Computed values

With GGA-PBE, we obtain for BaHf₂O₆Pb in P4/mmm a cell volume per atom of 14.7 Å3/atom. With SevenNet-l3i5 (machine-learned potential), we obtain for Ag₂BiO₆P in R3 (uniaxial strain ∥ [0001]: -2.4%) a cell volume per atom of 13.2 Å3/atom. Calculations on rutile titanium dioxide (+1.2% biaxial strain parallel to (100)) with GGA-PBE yield a cell volume per atom of 10.8 Å3/atom. In the lab, unstrained TiO2 (P42/mnm) shows a volume of 10.41 Å³/atom (diffraction). Calculations on WN in P63mc with GGA-PBE yield a cell volume per atom of 11.9 Å3/atom. When WN (P-6m2) is measured, the volume is 10.23 Å³/atom (diffraction). With GGA-PBE, we obtain for CK₂SSn₂ in P3m1 a cell volume per atom of 25.7 Å3/atom. With PET-OMAD-S (machine-learned potential), we obtain for Cu4AlGa3O8 in P-3m1 a cell volume per atom of 10.7 Å3/atom. Calculations on AgCu₆In₅ in P3m1 with r2SCAN meta-GGA yield a cell volume per atom of 17.7 Å3/atom. Calculations on PtNi3Al4 in P4/mmm (-1.5% uniaxial strain along [110]) with SevenNet-0 (machine-learned potential) yield a cell volume per atom of 12.7 Å3/atom. Calculations on Ag₂AsIPb in P3m1 with GGA-PBEsol yield a cell volume per atom of 26.7 Å3/atom. With r2SCAN+rVV10, we obtain for Cu in Fm-3m a cell volume per atom of 11.3 Å3/atom. In the lab, it shows a volume of 11.50 Å³/atom (diffraction). Calculations on PdNiAu2Sn4 in P-3m1 with GGA-PBE yield a cell volume per atom of 21.1 Å3/atom. With PET-OMAD-S+D3(BJ) (machine-learned potential), we obtain for GeO₈Si₃ in P3 (6 GPa) a cell volume per atom of 14.1 Å3/atom. With MS2, we obtain for WGe₂ (tungsten digermanide) in I4/mmm a cell volume per atom of 14.8 Å3/atom. Calculations on IrMn in C2/m with GGA-PBEsol yield a cell volume per atom of 13.0 Å3/atom. Experiment gives IrMn (P4/mmm) a volume of 13.53 Å³/atom (diffraction). With optB86b-vdW+U, we obtain for AgGaO₂ (silver gallium oxide) in P4/mmm a cell volume per atom of 12.8 Å3/atom. In experiments on AgGaO2 (Pna21), the volume is 13.59 Å³/atom (293 K, diffraction). With MACE-MPA-0 (machine-learned potential), we obtain for SSe₂Zn₃ in P3̄m1 (3 GPa) a cell volume per atom of 17.7 Å3/atom. With GGA-PBEsol, we obtain for rock-salt ScN in Fm-3m (-2.4% uniaxial strain along [110]) a cell volume per atom of 11.0 Å3/atom. Experiment gives unstrained ScN (Fm-3m) a volume of 10.94 Å³/atom (diffraction). Calculations on NbP₂Ta in Cm (3 GPa) with PET-MAD-S 1.6 (machine-learned potential) yield a cell volume per atom of 15.6 Å3/atom. Calculations on FeNi in Pmmn with GGA-PBEsol yield a cell volume per atom of 10.8 Å3/atom. When FeNi (P4/mmm) is measured, the volume is 11.49 Å³/atom (diffraction). With MS2, we obtain for hexagonal germanium dioxide a cell volume per atom of 13.6 Å3/atom. When it is measured, the volume is 13.54 Å³/atom (298 K, diffraction). Calculations on CdHgS2 in P-4m2 with Stillinger-Weber (force field) yield a cell volume per atom of 25.0 Å3/atom. Calculations on CoCu₃ in Cmmm (-1.5% biaxial strain parallel to (001)) with GGA-PBEsol yield a cell volume per atom of 10.9 Å3/atom. Calculations on SnC (tin carbide) in P6₃mc with PET-OMat-S (machine-learned potential) yield a cell volume per atom of 16.4 Å3/atom. With GGA-PBEsol, we obtain for CsPbBr₃ (cesium lead bromide) in Amm2 (uniaxial strain ∥ [010]: +2.4%) a cell volume per atom of 39.9 Å3/atom. When unstrained CsPbBr3 (Pnma) is measured, the volume is 39.83 Å³/atom (diffraction). Calculations on LuO₃Sc in P3m1 with GGA-PBEsol yield a cell volume per atom of 11.5 Å3/atom. Calculations on BeBi₃PS₄ in P4̄3m with GGA-PBE yield a cell volume per atom of 24.9 Å3/atom. With rigid-ion Morse (force field), we obtain for CoMgO₂ in P4/mmm a cell volume per atom of 10.7 Å3/atom. With MACE-MPA-0 (machine-learned potential), we obtain for TiAl3O6 in R3 a cell volume per atom of 9.2 Å3/atom. Calculations on Ni₃Pd in Fm3̄m (2.5 GPa) with GGA-PBEsol yield a cell volume per atom of 11.5 Å3/atom. Calculations on ZrTa4C5 in R-3m (at 15 GPa) with MACE-MPA-0 (machine-learned potential) yield a cell volume per atom of 11.1 Å3/atom. Calculations on Ga₃InSe₂Te₂ in P3m1 (-0.8% biaxial strain parallel to (0001)) with PBE+D3(BJ) yield a cell volume per atom of 28.1 Å3/atom. Calculations on Hf₂Si₄TaTi in Pmmm (12 GPa) with r2SCAN meta-GGA yield a cell volume per atom of 15.0 Å3/atom.